First-principles data

[r2SCAN+rVV10] CdCaCs2Br6 (P-3m1, trigonal): quadrupole coupling size (Br) = 91.2 MHz, highest NQR line (Br) = 47.8 MHz
[r2SCAN+U] Na2BaMnP2O8 (P-3m1, trigonal): electrons per atom (filled shells, O 2p) = 5.2, band centre from the valence band top (filled shells, O 2p) = -3.46 eV
[DFT (r2SCAN)] Gd2Ni2Al (Immm): resistivity times mean free path along worst axis = 20.8 ×10⁻¹⁶ Ω m²
[DFT (r2SCAN)] Ca2NF (Fd-3m): distance to the next valence band = 0.00 eV
[DFT (r2SCAN)] SnAg4Sc (P6/mmm, hexagonal): states at the Fermi level per eV per atom of its element (Sc 3d) = 0.89, states at the Fermi level per eV per atom of its element (Ag 4d) = 0.049, states at the Fermi level per eV per atom of its element (Sn 5s) = 0.028, states at the Fermi level per eV per atom of its element (Sn 5p) = 0.31
[r2SCAN+rVV10] Y2CeCs2S6 (C2/m, monoclinic): distance to the next valence band = 0.00 eV
[hybrid DFT (HSE06)] BiSnF5 (C2/c): calculated band gap = 4.15 eV
[DFT (r2SCAN)] K2BaAm2O7 (I4/mmm): electron effective mass = 4.20 m_e
[r2SCAN shifted to the HSE06 gap] anhydrous carnotite (VUKO6): refractive index at 589 nm (at 30° from c) = 1.97, refractive index at 589 nm (along b) = 1.99, refractive index at 589 nm (at 18° from a) = 2.02 [lab value: refractive index 2.1 (at 589 nm, greatest principal value)]
[DFT (r2SCAN)] In4AgPd2Ba (R-3m, rhombohedral): volume = 24.1 Å³/atom
[DFT (r2SCAN)] InRh3Mg2 (Cmmm, orthorhombic) (remark: metallic, and in good metals electrons carry most of the heat): bulk over shear modulus = 1.90, longitudinal sound speed = 5.35 km/s, transverse sound speed = 2.98 km/s, mean sound speed = 3.31 km/s, Debye temperature = 397 K, minimum lattice thermal conductivity = 1.0 W/(m K)
[r2SCAN+rVV10 shifted to the HSE06 gap] TiY3Rb3Se8 (R-3m, rhombohedral): calculated onset above band gap = 0.08 eV, onset of direct absorption at 10 per μm = 2.34 eV, direct absorption at 589 nm = 7.2 per μm, efficiency of an ideal solar cell 0.5 μm thick by direct absorption = 25.2 %
[r2SCAN+rVV10] CaKPS4 (P21/m, monoclinic): field gradient Vzz (K) = 1.00 ×10²¹ V/m², field gradient's asymmetry (K) = 0.55, quadrupole coupling size (K) = 1.46 MHz, highest NQR line (K) = 0.766 MHz, field gradient Vzz (Ca) = 1.69 ×10²¹ V/m², field gradient's asymmetry (Ca) = 0.77
[DFT (r2SCAN)] LaPdGa2 (Cmmm): formation energy = -0.82 eV/atom
[r2SCAN+U+rVV10 shifted to the HSE06 gap] WTl2Br6 (I4/m, tetragonal): calculated onset above band gap = 0.76 eV, onset of direct absorption at 10 per μm = 2.11 eV, direct absorption at 589 nm = 9.9 per μm, efficiency of an ideal solar cell 0.5 μm thick by direct absorption = 15.6 %
[DFT (r2SCAN)] ZnCuSb (F-43m, cubic) (remark: metallic, and in good metals electrons carry most of the heat): bulk over shear modulus = 3.08, longitudinal sound speed = 4.08 km/s, transverse sound speed = 1.94 km/s, mean sound speed = 2.18 km/s, Debye temperature = 246 K, minimum lattice thermal conductivity = 0.63 W/(m K)
[r2SCAN+rVV10] PaPdNaTe3 (Cmcm, orthorhombic): hole mass (along a) = 0.48 m_e, hole mass (along c) = 2.5 m_e
[r2SCAN+rVV10] CaCsAsS4 (P21/m, monoclinic): hole mass (along b) = 0.66 m_e, hole mass (along a) = 10 m_e
[DFT (r2SCAN)] In3ScF6 (Fmmm, orthorhombic): electrons per atom (filled shells, Sc 3d) = 1.0, band centre from the valence band top (filled shells, Sc 3d) = -4.85 eV, electrons per atom (filled shells, In 5s) = 1.7, band centre from the valence band top (filled shells, In 5s) = -1.93 eV, electrons per atom (filled shells, In 5p) = 0.5, band centre from the valence band top (filled shells, In 5p) = -3.81 eV
[r2SCAN+rVV10] CuSbS2 (C2/c, monoclinic): formation energy = -0.17 eV/atom [lab value: CuSbS2 (Pnma): formation enthalpy -126.9 kJ/mol (powder, 298 K, EMF with a Cu+ solid electrolyte)]
[r2SCAN+rVV10] PbSrS2 (P4/mmm, tetragonal): hole mass (in the ab plane) = 0.17 m_e, hole mass (along c) = 0.20 m_e
[DFT (r2SCAN)] WCe2C2 (P42/mnm, tetragonal): largest spin moment within a sphere = 0.46 μB, best other order less best altermagnet = -21 meV per magnetic atom
[r2SCAN+rVV10] CHO (P-1): formation energy = -0.77 eV/atom
[r2SCAN+rVV10] BaMg2P2 (P-3m1): hole mass (in the ab plane) = 0.64 m_e, hole mass (along c) = 0.86 m_e